Experiment gives unstrained CoGa (Pm-3m) a volume of 11.92 Å³/atom (diffraction). With SevenNet-0 (machine-learned potential), we obtain for B2 CoGa ((110) in-plane biaxial strain of +2%) a volume per atom of 12.2 Å³ per atom.

With DFT-LDA, we obtain for an ultrathin sheet of zirconium selenide ZrSe₃ (biaxially strained in plane by -0.8%) a density of electronic states g(E) within roughly 0.2 eV on either side of the Fermi level of 0.137 states/eV per atom.